First-principles data

With WC, we obtain for AgIBr6 (Fm-3m) (remark: doubtful: it includes the strain energy of another functional's geometry) an energy of formation of -0.2 eV/atom.
Calculations on Pt₂PdAl (Fmmm) with MACE-MPA-0 (machine-learned potential) yield a bulk modulus of 190 GPa.
Calculations on HgMg3Se3Te (P3m1) (-2.4% biaxial strain in the (11-20) plane) with r²SCAN+D3(BJ)-ATM yield an energy relative to the unstrained cell of 6.019 meV/atom and a mean in-plane stress, positive in tension of -1.353 GPa.
With TPSSh, we obtain for TiSiC₂ (P-4m2) (pressurized to 15 GPa) a calculated smallest direct gap of 1.191 eV.
With B1WC, we obtain for CuAu-ordered GaAlAs₂ (P-4m2) a calculated band gap of 1.9 eV.
Calculations on Sc₂InAlN₄ (P3m1) with LDA+SOC yield an energy of formation of -1.4 eV/atom.
With HSE06, we obtain for BeHgSi2P4 (I-4) a mean electron mass of 0.45 m_e.
Calculations on Mg₃SrO₄ (Cmmm) with r2SCAN yield an energy of formation of -2.8 eV/atom.
With optB88-vdW, we obtain for Mg₂La₃Sn (Cmmm) a density of states within about 0.2 eV of the Fermi level of 0.938 states/eV per atom.
With PET-OMat-S (machine-learned potential), we obtain for BaAu₂Ga₂ (I4/mmm) (+0.75% strain applied along the [001] axis) a lowest optical phonon at the zone centre (negative if imaginary) of 52.32 cm⁻¹.
Calculations on CsPbBr₂Cl (Cmc2₁) with PET-OMat-S (machine-learned potential) yield a shear modulus (Hill average) of 6.72 GPa, a Young's modulus (Hill average) of 17.56 GPa, a highest zone-centre vibration of the computed cell of 151.1 cm⁻¹, an energy of mixing from CsPbBr3 and CsPbCl3 in the Cmcm structure of 5.910 meV/atom, a Poisson's ratio (Hill average) of 0.306 and a longitudinal speed of sound in a polycrystal of 2.300 km/s.
With HSE12s, we obtain for Pt4CuAl3 (P4/mmm) a calculated band gap of 0.0 eV.
With PBEsol, we obtain for HfZrTi₂N₄ (Pmm2) an elastic Debye temperature of 651.9 K.
Experiment gives BN (R3m) an optical gap of 5.95 eV (3-layer polytype, 8 K, micro-photoluminescence). With HSE06, we obtain for r-boron nitride (R3m) a calculated band gap of 5.4 eV.
Calculations on CaLaRh₂ (Fm-3m) with WC yield an energy of formation of -0.5 eV/atom.
Calculations on YRh₂PtB (P4/mmm) with PET-OMat-S (machine-learned potential) yield an elastic constant C44 of 46.82 GPa, a Poisson's ratio (Hill average) of 0.329, a longitudinal speed of sound in a polycrystal of 4.982 km/s, a transverse speed of sound in a polycrystal of 2.516 km/s and an elastic Debye temperature of 339.4 K.